Simulation summary

With r²SCAN, we obtain for Mo substituting for Nb (site 1 of 5) in TiNb10 [C2/m] (1 in 30) a cell length a of 13.53 Å, a unit-cell parameter b of 4.708 Å, a cell length c of 7.094 Å, a mean dopant-site bond length (CN = 8) of 2.801 Å and a relative variation of the volume per atom of -0.488 %.

With HSE06, we obtain for Nb4Pd8TlInGa2 [Fmmm] (remark: doubtful: it includes the strain energy of another functional's geometry) a ΔHf of -0.4 eV atom⁻¹.

With GGA-PBEsol, we obtain for a Hf-for-In substitution (site 2 of 2) in rhombohedral In2Al2BAs5 [R3m, no. 160] (1 out of 8) (remark: doubtful) a net spin magnetisation per cell of 0.273 μB and a largest local spin magnetic moment μ_spin of 0.097 μB.

Calculations on monoclinic CsFe2S3 [C2/m, no. 12] with PBEsol+DMFT yield a largest screened d-shell local moment in the paramagnetic phase of 1.025 μB and a largest unscreened (instantaneous) d-shell local moment of 2.131 μB.

With HSE06, we obtain for monoclinic RbCaBrI2 [P2_1/m, no. 11] a computed smallest valence-to-conduction band gap at the same k-point of 5.000 eV.

With HSE06, we obtain for Sb substituting for Se (site 1 of 5) in a sheet of Hf3TiS3Se5 (1 in 15) a computed largest spacing between adjacent energy levels near the Fermi level of 0.354 eV and a computed energy separation between the highest filled and lowest empty states of 0.000 eV.

With GGA-PBEsol, we obtain for neutral antisite Ni on the Pd sublattice (next to 6 Ni and 6 Pd) in monoclinic Pd3Ni2 [C2/c, no. 15] (30-atom simulation cell) an average nearest-neighbor outward relaxation at the defect site of -0.044 Å and a maximum displacement of a host atom from its unrelaxed position of 0.066 Å.

Experiment gives undoped Sr3V2O8 (R-3m) a band gap of 3.45 eV (powder, 295 K, UV-visible diffuse reflectance). With HSE06, we obtain for a Sc-for-Sr substitution (6-fold site) in palmierite-type Sr3V2O8 (1 out of 12) a computed largest spacing between adjacent energy levels near the Fermi level of 4.628 eV, a computed energy separation between the highest filled and lowest empty states of 0.000 eV, a net spin magnetisation per cell of 1 μB and a largest local spin magnetic moment μ_spin of 0.133 μB.

With PET-OMat-S (machine-learned potential), we obtain for a trigonal LaZrNi2Ge2(11-20) slab [P-3m1, no. 164] (8.3 Å thin film) a specific surface energy of 1.4 J/m^2.

With r²SCAN, we obtain for an Al-for-Pb substitution (site 2 of 4) in monoclinic Pb4SnSe4Te [Cm, no. 8] (1 out of 12) an energy of substitution of 0.8 eV.

With rSCAN, we obtain for monoclinic IrRhP4 [Pc, no. 7] a harmonic average of the effective mass of holes over crystal directions of 0.337 m_0.

With GGA-PBEsol, we obtain for tetragonal YSc2ZrSb2 [I4mm, no. 107] a bulk elastic modulus of 86 GPa.

Calculations on orthorhombic TlSn2Br5 [Fmmm, no. 69] with r²SCAN yield a cell length a of 11.91 Å, a unit-cell parameter b of 11.91 Å and a cell length c of 14.61 Å.

With r²SCAN, we obtain for a Br-for-S substitution (site 1 of 2) in triclinic Zr6B2CS3 [P-1, no. 2] (1 out of 9) an energy of substitution of 1.8 eV.

Calculations on a neutral O vacancy (next to 2 Ta) in trigonal K3TiTa2O9 [P-3m1, no. 164] (30-atom simulation cell, with respect to the elemental phases) with SevenNet-0 (machine-learned potential) yield a ΔEf of 0.5 eV.

Calculations on Rh3In4 [R-3m] with SCAN+rVV10 yield an average DOS within approximately ±0.2 eV of the Fermi level of 0.475 states/eV per atom.

Calculations on orthorhombic K2CdSn [Cmcm, no. 63] with HISS yield a computed largest spacing between adjacent energy levels near the Fermi level of 0.340 eV and a computed energy separation between the highest filled and lowest empty states of 0.340 eV.

With MS-B86bl, we obtain for a (100) film of LaAuInGa2 (thickness ≈ 9 Å, indexed as {100} in the underlying tetragonal cell, Al substituted for the outermost Ga) an average DOS within approximately ±0.2 eV of the Fermi level of 0.649 states/eV per atom.

Experiment gives Cu2SnTe3 (phase not stated) a formation enthalpy of -118.7 kJ/mol, or -0.205 eV/atom (298 K, EMF). Calculations on Cu2SnTe3 [Cc] with LDA (remark: doubtful: it includes the strain energy of another functional's geometry) yield a ΔHf of 0.0 eV atom⁻¹.

With r2SCAN+rVV10, we obtain for a neutral H interstitial in orthorhombic RhNi4CuAl6 [Amm2, no. 38] (24-atom simulation cell) an average DOS within approximately ±0.4 eV of the Fermi level of 0.340 states/eV per atom.

Calculations on a neutral Al-on-Co antisite in TiCoAl4 [Amm2] (36-atom cell, from the pure elements) with GGA-PBEsol yield a ΔEf of 0.8 eV.

Calculations on a rhombohedral KCaBr3(11-20) slab [R-3, no. 148] (7.6 Å thin film) with r²SCAN yield an ionization potential of 7.0 eV.

Calculations on the (010) surface of Tl4SSe [C2/m] (4.4 Å film) with r²SCAN yield a computed band gap of 1.4 eV.

With r2SCAN+SOC, we obtain for a Br-for-As substitution (6-fold site) in monoclinic WAs2 [C2/m, no. 12] (doped with 12.5% bromine) an average DOS within approximately ±0.4 eV of the Fermi level of 0.416 states/eV per atom.